Simulation summary

We ran rSCAN on galena (lead sulfide) and found that its volume is 26 Å³ per atom. When it is measured, the volume is 26.06 Å³/atom (250 K, diffraction).

We ran DFT-PBE on Ba3SrF4Cl4 in I4mm, tetragonal and found that its volume is 23 Å³ per atom.